First-principles data

Crystal & Space group & System & experimental value & Theory & Result \\
\hline
B4P3Bi & I-42m & - & - & HSE & calculated minimum direct band gap 1.688 eV; harmonic mean of the directional hole effective masses 0.266 m₀ \\
Pb2ScNbO6 & C2/m & - & Pb2ScNbO6 (alloy, Pm-3m): band gap = 3.2 eV (optical absorption edge) & GGA-PBEsol & calculated minimum direct band gap 2.301 eV \\
Li3NbO4 & #121 & - & - & GGA-PBEsol & calculated minimum direct band gap 5.311 eV \\
AlNF & C2/m & - & - & LDA & calculated minimum direct band gap 0.162 eV \\
CO2 & #12 & - & - & r²SCAN+rVV10 & calculated minimum direct band gap 7.033 eV \\
antifluorite Rb2O & Fm-3m & - & - & HSE & calculated minimum direct band gap 3.296 eV; G_VRH 9.25 GPa; VRH-averaged elastic modulus E 24.86 GPa; elastic constant C11 62.24 GPa; elastic constant C12 8.68 GPa; elastic constant C44 3.66 GPa \\
C6H6BIO2 & #2 & at 0.5 GPa & - & r²SCAN+D3(BJ) & calculated minimum direct band gap 3.477 eV \\
GeH3BCl5PSi & #11 & at 1 GPa & - & DD-PBE0 & calculated minimum direct band gap 5.195 eV \\
C6H8N2O2 & #14 & at 4.5 GPa & - & GLLB-SC & calculated minimum direct band gap 3.335 eV \\
C5H12Se4 & #82 & - & - & HSE & calculated minimum direct band gap 4.701 eV \\
NaSbS2 & C2/m & - & NaSbS2 (alloy, Fm-3m): smallest direct gap = 2.0 eV (film, optical absorption) & r²SCAN & calculated minimum direct band gap 0.551 eV \\
ordered In0.25Al0.75As0.25Sb0.75 & #38 & - & - & GGA-PBEsol & calculated minimum direct band gap 0.315 eV \\
In2Al2BP5 & Cm & - & - & B3LYP & calculated minimum direct band gap 2.038 eV \\
Cd6PbS3Te4 & #160 & - & - & r²SCAN & calculated minimum direct band gap 0.171 eV \\
C4Cl3CoO4Si & #146 & - & - & optB88-vdW+U & calculated minimum direct band gap 4.043 eV \\
CaTiPb2O6 & #99 & on the lattice of BaTiPb2O6 & - & r²SCAN & calculated minimum direct band gap 1.780 eV \\
CBr4 & #15 & - & - & B3LYP & calculated minimum direct band gap 4.390 eV \\
In2PbZrO6 & #146 & on the lattice of Sc2PbZrO6 & - & r²SCAN0 & calculated minimum direct band gap 5.213 eV; median energy of optical transitions 9.585 eV \\
Cs2HfClBr5 & I4mm & - & - & rev-vdW-DF2 & calculated minimum direct band gap 3.119 eV \\
C2H6N4Se2 & #14 & +1.5% biaxial strain in the (001) plane & - & DD-RSH-CAM & calculated minimum direct band gap 3.011 eV \\
LuSeO3F & #2 & -1.5% biaxial strain in the (001) plane, other dimensions held & - & r²SCAN & calculated minimum direct band gap 4.715 eV \\
ordered Cs3OCl0.5Br0.5 & #65 & on the lattice of Rb6O2ClBr & - & CAM-B3LYP & calculated minimum direct band gap 4.922 eV \\
Si3C4 & #12 & +1.5% shear strain between [100] and [010] & - & WC & calculated minimum direct band gap 1.389 eV \\
ordered ZnSn0.75Si0.25P2 & #5 & +2.4% biaxial strain in the (001) plane, other dimensions held & - & HSE12s & calculated minimum direct band gap 1.759 eV \\
CS14 & #166 & at 1.5 GPa & - & SCAN & calculated minimum direct band gap 2.807 eV \\
RuAg2O2F4 & #12 & -2% biaxial strain in the (010) plane & - & TPSSh & calculated minimum direct band gap 1.735 eV \\
CoPSe & P21/c & -1.2% biaxial strain in the (100) plane & - & HSEsol & calculated minimum direct band gap 1.514 eV \\
ordered GeSe0.25Te0.75 & #6 & +1.6% uniaxial strain along [100], other dimensions held & - & HSE12s & calculated minimum direct band gap 0.665 eV \\
CsMg3ZnNAs2 & #25 & - & - & sX-LDA & calculated minimum direct band gap 0.419 eV \\
Ta4Fe2NiPtSn4 & #82 & - & - & LDA & calculated minimum direct band gap 1.091 eV \\
Al6N2P3As & #156 & +2% biaxial strain in the (0001) plane & - & Hartree-Fock & calculated minimum direct band gap 6.217 eV \\
C2H4As4 & Cc & - & - & HSE06+D3(BJ) & calculated minimum direct band gap 2.363 eV \\